DFT results

With strained cells' levels (r2SCAN, without spin-orbit coupling), we obtain for Ga4HgAs4Se (space group R3m) a CBM deformation potential E_def of 8.0 eV.

With DFT (r2SCAN), we obtain for the (311) surface of normal spinel magnesium aluminium oxide (remark: may be polar) a surface energy γ of 2.04 J m-2. Experimentally, MgAl2O4 (spinel, Fd-3m) has a mean surface energy of 1.8 J/m² (surface enthalpy, average over faces, derived indirectly, oxide melt solution calorimetry).

Calculations on Ga2Fe4Mn2C (space group P4/mmm) with r2SCAN+DMFT at 600 K with a fixed double counting yield a relative change in resistivity for a tenfold reduction in the assumed scattering rate of 4 %, a paramagnetic PF (DMFT, 600 K) of 0.1 μW/(cm K²) and a paramagnetic DMFT electronic thermal conductivity at 600 K of 9.3 W/(m·K).

Calculations on Pt7Mg (space group Fm-3m) with the bands' velocities (r2SCAN, with PBEsol's spin-orbit correction) yield a plasma energy ħω_p (r2SCAN) of 5.68 eV.

Calculations on CuIn2PSe2 (space group I-4m2) (temperature: 300) with Boltzmann equation in the hybrid HSE06 yield an average lattice thermal conductivity at room temperature from the Boltzmann transport equation (HSE06) of 7.86 W/(m·K), a LTC in the most thermally resistive direction at room temperature from the phonon Boltzmann equation at the HSE06 level of 6.14 W/(m·K), a max-to-min anisotropy ratio of the phonon thermal conductivity at room temperature from HSE06 BTE calculations of 1.42, a mean frequency-normalised phonon linewidth at room temperature from HSE06 Boltzmann transport of 2.46 % and a ratio of coherences' conductivity κC to total lattice thermal conductivity at room temperature (Boltzmann equation, HSE06) of 1.04 %.

Calculations on CrNbP4O14 (space group P1) with r2SCAN+U (remark: the magnetic order is undecided) yield a magnetic moment per atom of 0.15 μ_B/atom.

Calculations on the (310) surface of Zr4CuP (space group P4/mcc) with DFT (r2SCAN) yield a surface energy γ of 1.96 J m-2.

With derived from Eliashberg theory (on r2SCAN's linear response, with PBEsol's spin-orbit correction), we obtain for Ac3GeSe2 (space group Immm) a μ₀H_c(0 K) of 0 mT.

With DFT (r2SCAN), we obtain for Pd2AsSe (space group P21/c) a V/N of 18.2 Å³ per atom.

With DFT (r2SCAN), we obtain for the (111) surface of Cu3BaSe3 (space group Pm-3n) a workfunction of 4.43 eV.

With r2SCAN+rVV10, we obtain for the (021) surface of Ga2TeS2 (space group Cc) a surface energy γ of 0.52 J m-2.

Calculations on GaScSr2O5 (space group Ima2) with Boltzmann equation in r2SCAN yield a proportion of κL due to wave-like phonon tunnelling at room temperature (Boltzmann equation, r2SCAN) of 18.84 %, a r2SCAN anisotropy ratio (max/min) of the lattice thermal conductivity κL at room temperature of 1.05, a κ_lat along the lowest-conductivity axis (T = 300 K, r²SCAN) of 3.04 W/(m·K), a mean fractional phonon linewidth ⟨Γ/ω⟩ at room temperature from r²SCAN of 3.3 % and an average κL at room temperature (BTE, r2SCAN) of 3.13 W/(m·K).

Calculations on Al4Co5Mn (space group R-3m) with DFT (PBEsol) yield an intrinsic (phonon-limited) resistivity along the easy transport direction at room temperature of 34.74 micro-ohm cm, an unsigned mean current spin polarisation with phonon scattering alone of 0.00 % and a maximum current spin polarization in any direction (electron–phonon scattering only) of 0.00 %.

Calculations on tetragonal cupric chromite (space group I41/amd) with r2SCAN+U yield a volumetric mass density of 5.39 g/cm^3 and a ΔE vs. competing phases of 5 meV per atom. Experiment gives CuCr2O4 (I41/amd) a density of 5.4 g/cm³ (tetragonal spinel).

With r2SCAN, from the Fermi surface, we obtain for AuMgSb (space group F-43m) a mean intraband plasma frequency of 2.58 eV.

With G0W0@r2SCAN (with r2SCAN's spin-orbit coupling added), we obtain for rhombohedral yttrium oxide fluoride a calculated lowest direct energy gap at the G0W0 level including spin–orbit interaction of 7.62 eV and a calculated ΔEg (direct minus fundamental, SOC-corrected G0W0) of 0.00 eV.

With r2SCAN with independent particles and HSE06's gap, where absorption reaches 1 per μm, we obtain for Cu2Al2Se3S (space group C2) an optical absorption edge taken at α = 1 μm⁻¹ of 2.64 eV.

Calculations on ZnBaAsF (space group P4/nmm) with G0W0@r2SCAN (with r2SCAN's spin-orbit coupling added) yield a calculated lowest direct energy gap at the G0W0 level including spin–orbit interaction of 1.20 eV and a calculated ΔEg (direct minus fundamental, SOC-corrected G0W0) of 0.00 eV.

Calculations on the (011) surface of Pb2B2O5 (space group P1) with r2SCAN+rVV10 yield a surface energy γ of 0.77 J m-2.

With rev-vdW-DF2, we obtain for IrSbS (space group Pca21) a V/N of 18.8 Å³ per atom. In the lab, it shows a volume of 18.23 Å³/atom (diffraction).

Calculations on ZnCdTeS (space group R3m) with DFT (r2SCAN) yield a V/N of 26.9 Å³ per atom.

Calculations on Mo2MgLa4O12 (space group P-1) (temperature: 300) with hybrid DFT (HSE06) (remark: without scattering by spins) yield a highest principal lattice thermal conductivity at room temperature from the Peierls–Boltzmann equation with the HSE06 hybrid functional of 2.05 W/(m·K), an isotopically pure mean κL at room temperature (HSE06, BTE) of 1.76 W/(m·K), a lattice thermal conductivity κa at room temperature (Boltzmann transport, HSE06 hybrid functional) of 2.01 W/(m·K), a lattice contribution to the thermal conductivity along b at room temperature (Boltzmann transport, HSE06 hybrid functional) of 1.94 W/(m·K) and a c-axis κl at room temperature obtained by solving the BTE at the HSE06 level of 1.47 W/(m·K).

Calculations on pyroxene-type GaBiO3 with strained cells' levels (r2SCAN, without spin-orbit coupling) yield a deformation potential E_def of the valence band of 1.4 eV.

With r2SCAN+U, we obtain for Cr2BaO6 (space group Cmcm) a calculated E_gap of 2.14 eV.

Calculations on MgCaSrAs2 (space group Cmc21) with r2SCAN+rVV10 yield an E_form of -1.30 eV atom⁻¹.

Calculations on InMg8 (space group C2/m) with DFT (r2SCAN) yield a rigidity modulus of 21 GPa and a Young's modulus of 55 GPa.

Calculations on InTa8C4 (space group C2/m) with DFT (r2SCAN) yield an electrical resistivity at 300 K of 61.6 micro-ohm cm.

With r2SCAN+U, we obtain for Na5Cr3F14 (space group P21/c) a frequency of the highest optical mode at q = 0 neglecting LO–TO splitting of 639 cm^-1, a fraction of the total IR intensity in the strongest line of 17 %, a maximum IR mode intensity of 886 km/mol per formula unit, a total integrated infrared absorption intensity per unit volume of 19.68 km/mol per Å³ and a strongest IR peak wavenumber of 528 cm^-1.

Calculations on Ta2Ca4O9 (space group P-3c1) with DFT (r2SCAN) yield an E_form of -3.33 eV atom⁻¹.

With DFT (r2SCAN), we obtain for Ga2Cr (space group P4/mmm) a volumetric mass density of 6.18 g/cm^3, a ΔE vs. competing phases of 37 meV per atom, an E_coh per atom of 3.13 eV atom⁻¹ and a density of states at the Fermi level of 0.50 per eV per atom.

Calculations on Pd8BaAs4 (space group I4/m) with DFT (r2SCAN) yield a mean interband contribution to Im ε between 800 and 2500 nm of 39.9, a ⟨σ_abs⟩/V over the 700–1350 nm band for a small sphere in H₂O of 5.2 μm² per μm³ and a ⟨σ_abs⟩/V over the 400–700 nm band for a small sphere in H₂O of 25.1 μm² per μm³.

With DFT (r2SCAN), we obtain for GaMgAgTe3 (space group I-42d) a V/N of 31.7 Å³ per atom.